DFT results

crystal; symmetry; system; lab value; functional; remark; result
PtCuAl; Imma, orthorhombic; under 2.5 GPa pressure; -; GGA-PBEsol; -; volume 13.1 Å³ per atom
CaSbSe3; R-3, rhombohedral; -; -; rev-vdW-DF2; -; volume 29.7 Å³ per atom
TiCoNi2; P4/mmm; -; -; GGA-PBEsol; -; "near-Fermi-level density of states (DOS, window half-width ≈ 0.2 eV) 0.773 states/eV per atom; average band velocity magnitude at E_F 2.077 10⁵ m/s; spin polarization around the Fermi energy -55.78 %; polycrystalline shear modulus in the Voigt-Reuss-Hill approximation 113.7 GPa; modulus of elasticity (Hill average) 290.6 GPa; c11 314.5 GPa"
Hf2GeSiO8; P-4m2, tetragonal; -; -; DFT-LDA; -; CBM effective mass 0.61 m_0
Cu4Cd2Ge2SeSTe6; Cm, monoclinic; +3% (001) biaxial strain; -; HSE; -; theoretical bandgap 0.62 eV
VNb2TiN4; P3m1, trigonal; -; -; MACE-MPA-0 (machine-learned potential); -; min. optical phonon freq. at Γ (imag. as negative) 108.2 cm⁻¹
LaIrPtSi2; P4/nmm, tetragonal; -; -; r2SCAN+rVV10; -; formation energy -1.18 eV per atom
FeAg2Al3Ga3; P-62m; on the lattice of FeZn2Al3Ga3; -; GGA-PBEsol; -; "mean NN distance 2.524 Å; average nearest-neighbor distance at the 9-coordinate Ag site 2.716 Å"
KNbS3; Amm2; -3.6% uniaxial strain along [001], other dimensions held; -; GGA-PBEsol; -; uniaxial stress (tension positive) -2.462 GPa
zinc-blende Si0.5Ge0.5; -; -; -; GFN1-xTB (tight binding); -; hole eff. mass (directional harmonic avg.) 0.207 m_0
rock-salt cadmium(II) sulfide; -; under 7.5 GPa pressure; CdS (wurtzite, zincblende) at ambient pressure: band gap = 2.42 eV (300 K, direct); HSE; -; theoretical bandgap 1.24 eV
InGaNSb; P3m1, trigonal; -; -; SevenNet-l3i5 (machine-learned potential); -; volume 22.7 Å³ per atom
Hf2Ge; I4/mcm, tetragonal; uniaxially strained by +1.5% along [110]; -; r²SCAN; -; average transverse strain -0.352 %
ZrTa2VS8; P2/m, monoclinic; -; -; rVV10; -; formation energy -1.23 eV per atom
NiMo8; I4/mmm; -; -; GGA-PBEsol; -; theoretical bandgap 0.00 eV
Sc2RuCu; Fm-3m, cubic; -; -; GGA-PBEsol; -; formation energy -0.44 eV per atom
Cd3BeS2Te2; Pm, monoclinic; -0.75% (001) biaxial strain; -; PET-OMat-S (machine-learned potential); -; "strain-induced change in total energy 0.813 meV/atom; average of the two in-plane principal stresses (tension taken as positive) -0.638 GPa"
dicalcium stannate (Ca2SnO4); Pbam, orthorhombic; +3% (001) biaxial strain; unstrained Ca2SnO4 (Pbam): volume = 13.02 Å³/atom (diffraction); GGA-PBEsol; -; volume 13.5 Å³ per atom
AgGa; Pm-3m, cubic; -; -; GGA-PBEsol; -; formation energy 0.04 eV per atom
A15 V3Al; -; +1.5% (001) biaxial strain; -; SevenNet-l3i5 (machine-learned potential); -; volume 13.9 Å³ per atom
Ti6NiAl; Pm-3, cubic; +0.5% (001) biaxial strain; -; GGA-PBEsol; -; theoretical bandgap 0.00 eV
SnGe2Si3N8; Cc; -; -; r²SCAN; -; static relative permittivity 9.1
V3C; Cmcm, orthorhombic; -; -; r2SCAN+rVV10; -; near-Fermi-level density of states (DOS, window half-width ≈ 0.2 eV) 0.486 states/eV per atom
Fe3Cu4; R3; +1.5% biaxial strain in the (10-10) plane; -; HSE12; -; theoretical bandgap 0.00 eV
MgCr2Cl6; C2/m, monoclinic; -; -; r2SCAN+rVV10; -; volume 22.1 Å³ per atom
Zr2PtPd3Si4; P-4m2, tetragonal; -; -; PET-OMat-S (machine-learned potential); -; "polycrystalline shear modulus in the Voigt-Reuss-Hill approximation 36.73 GPa; modulus of elasticity (Hill average) 102.2 GPa; c11 202.5 GPa; c12 131.1 GPa; c13 134.2 GPa; c33 198.8 GPa"
iron(II) pyrophosphate (Fe2P2O7); C2/m, monoclinic; -; -; PBEsol+DMFT; -; "largest screened d-shell local moment in the paramagnetic phase 3.875 Bohr magnetons; maximum instantaneous local moment of a d shell 3.892 Bohr magnetons"
antimony arsenide (SbAs); C2/c, monoclinic; -; SbAs (R-3m): volume = 25.35 Å³/atom (diffraction); r2SCAN+D3(BJ); -; volume 26.6 Å³ per atom
Hf4PbSe8Te2; P3m1, trigonal; -; -; r2SCAN+rVV10; -; formation energy -1.14 eV per atom
ordered Hf0.5Zr0.5Se5; Amm2, orthorhombic; -2.4% (001) biaxial strain; -; optPBE-vdW; -; "strain-induced change in total energy 11.92 meV/atom; average of the two in-plane principal stresses (tension taken as positive) -2.981 GPa"
Cu2MgCl4; Aem2, orthorhombic; -; -; GGA-PBEsol; -; CBM effective mass 0.35 m_0
SrCoPdO6; P-31m, trigonal; uniaxially strained by -1% along [0001]; -; r²SCAN; doubtful; strain-induced change in total energy 0.430 meV/atom